Relaxed structures from a DFT study of cubic SrTiO3 (Pm-3m) with Zr on 6.25% of the Ti sites (1.0×10²¹ cm⁻³); periodic array of neutral dopants, at the undoped r2SCAN lattice

They can include metastable forms, forms that only their symmetry keeps from distorting, and reference structures, such as a clean host or a free molecule. Many lattices were held, and may come from another functional.

A doped cell (48 O, 16 Sr, 15 Ti and 1 Zr atoms), relaxed in r2SCAN on the undoped crystal's lattice:
80
Lattice="0 7.8133 7.8133 7.8133 0 7.8133 7.8133 7.8133 0" pbc="T T T"
Zr 1.954 1.954 1.954
Ti 5.86 5.859 1.953
Sr 3.932 3.932 3.933
Sr 7.814 3.907 3.907
O 1.956 5.861 3.912
O 5.859 5.863 3.913
Sr 3.907 7.814 3.906
Sr 7.788 7.788 3.932
O 5.856 9.765 3.913
O 9.76 9.783 3.991
O 3.913 1.954 5.866
Ti 5.86 1.954 5.859
O 7.811 1.956 5.858
O 5.86 3.911 5.859
O 9.769 3.911 5.86
Ti 1.954 5.86 5.86
O 3.91 5.861 5.866
Ti 5.861 5.86 5.86
O 7.811 5.86 5.861
Ti 9.768 5.86 5.859
O 5.862 7.811 5.866
O 9.77 7.809 5.862
O 13.675 7.81 5.865
Ti 5.86 9.767 5.859
O 7.811 9.766 5.881
Ti 9.767 9.767 5.892
O 5.864 11.724 5.86
O 9.768 11.726 5.885
Sr 3.907 3.907 7.814
Sr 7.787 3.933 7.788
O 1.949 5.861 7.811
O 5.863 5.857 7.811
O 9.768 5.883 7.809
Sr 3.932 7.788 7.788
Sr 7.813 7.813 7.813
Sr 11.72 7.814 7.814
O 5.869 9.771 7.811
O 9.776 9.757 7.827
O 13.654 9.769 7.81
Sr 7.814 11.721 7.813
O 5.864 13.67 7.812
O 9.77 3.99 9.753
Ti 5.86 5.86 9.766
O 7.811 5.873 9.769
Ti 9.767 5.892 9.766
O 11.727 5.872 9.767
O 5.876 7.809 9.765
O 9.771 7.826 9.777
O 13.661 7.809 9.767
O 3.993 9.767 9.781
Ti 5.892 9.766 9.766
O 7.83 9.766 9.762
Ti 9.766 9.767 9.767
O 11.71 9.768 9.775
Ti 13.641 9.767 9.766
O 15.546 9.768 9.759
O 5.878 11.725 9.772
O 9.768 11.707 9.758
O 13.662 11.726 9.77
Ti 9.767 13.642 9.766
O 7.81 13.662 9.773
O 11.726 13.662 9.766
O 9.77 15.544 9.785
O 5.861 5.864 11.724
Sr 7.814 7.813 11.72
O 5.885 9.763 11.727
O 9.763 9.776 11.708
Sr 11.72 11.72 11.72
Sr 15.601 11.746 11.746
O 9.77 13.65 11.727
Sr 11.746 15.6 11.746
Ti 9.767 9.767 13.642
O 7.811 5.862 13.672
O 9.767 7.809 13.651
O 11.728 9.768 13.655
O 11.726 13.673 13.676
Ti 13.675 13.674 13.673
O 9.782 9.751 15.545
Sr 11.746 11.746 15.601
Sr 15.6 15.602 15.601
